First-principles data

TM predicts that ZrHf2Se4Te2 in P3m1 has a density of states within about 0.2 eV of the Fermi energy of 0.190 states/eV per atom.
DFT-r2SCAN gives Nb2Al in I4/mmm (on the lattice of Nb2In) a density of states within about 0.2 eV of the Fermi energy of 0.922 states/eV per atom and a mean Fermi speed of 3.226 10⁵ m/s.
DFT-PBEsol gives VTiSi in P4/nmm a softest optical mode frequency at q = 0 (negative if unstable) of 133.8 cm^-1, a phonon contribution to the basal-plane electrical resistivity at 300 K of 24.36 μΩ cm, a phonon-induced electrical resistivity in the c direction at 300 K of 50.13 μΩ cm, an electron-phonon coupling constant λ of 0.414 and an electron mean free path at 300 K of 4.194 nm.
HSE12s predicts that Mo6CuAl in Pm-3 has a V/N of 14.6 A^3/atom.
MACE-MPA-0+D3(BJ) (machine-learned potential) predicts that nitrogen (N) in P63/mmc (at 1.5 GPa) (remark: without LO-TO splitting) has an ω_max(Γ) of 2434 cm^-1. Measurements on N2 (Pa-3) at ambient pressure find a highest zone-centre phonon of 2328 cm⁻¹ (Raman).
r2SCAN0 predicts that Cs3RbAu2P2 in Pm (-3% biaxial strain in the (001) plane) has a theoretical minimum direct energy gap of 2.182 eV.
mBEEF gives wurtzite cadmium selenide (+1% biaxial strain in the (10-10) plane) a V/N of 29.6 A^3/atom. In experiments on unstrained CdSe (P63mc), the volume is 28.05 Å³/atom (diffraction).
DFT-HSE06 predicts that NbIr2 in I4/mmm (remark: doubtful: it relaxed to a cell whose proportions differ from the given one's by over 8%) has a density of states within about 0.2 eV of the Fermi energy of 1.028 states/eV per atom, a mean Fermi speed of 2.885 10⁵ m/s, an elastic constant C11 of 49.81 GPa, an elastic constant C12 of 573.5 GPa, an elastic constant C13 of 243.7 GPa and an elastic constant C33 of 206.7 GPa.
DFT-HSE06 predicts that Tl2PbBr2I2 in C2/m has a theoretical bandgap energy of 2.86 eV.
DFT-PBEsol predicts that HfV2C2 in Immm (remark: without LO-TO splitting) has an ω_max(Γ) of 711 cm^-1.
DFT-HSE06 predicts that HgZnTe2 in I-42d (at 1.5 GPa) has a lattice parameter along the a axis of 6.292 angstrom, a unit-cell parameter c of 12.51 angstrom, a mass density of 6.988 g/cm^3, a mean nearest-neighbor separation of 2.680 angstrom, a smallest first-neighbour distance of tellurium of 2.638 angstrom and a maximum first-shell bond length around tellurium of 2.807 angstrom.
DFT-r2SCAN predicts that Cu2CdSnSSe3 in Cm (+2% uniaxial strain along [010]) has a strain energy per atom of 2.020 meV atom⁻¹ and a σ_uniaxial (tensile > 0) of 1.361 GPa.
SOGGA predicts that B33 ZrPd has a softest optical mode frequency at q = 0 (negative if unstable) of 108.4 cm^-1.
DFT-r2SCAN gives MgZr3N in Pmmm (-3.6% uniaxial strain along [100], other dimensions held) a mean nearest-neighbor separation of 2.418 angstrom, a smallest first-neighbour distance of nitrogen of 2.213 angstrom and a maximum first-shell bond length around nitrogen of 2.226 angstrom.
DFT (LDA) predicts that CoPt2Ni in P2/m (-1.2% biaxial strain in the (001) plane) has a V/N of 12.6 A^3/atom.
DFT-PBEsol predicts that CsKGaInCl6 in R3 (remark: without LO-TO splitting) has an ω_max(Γ) of 254 cm^-1.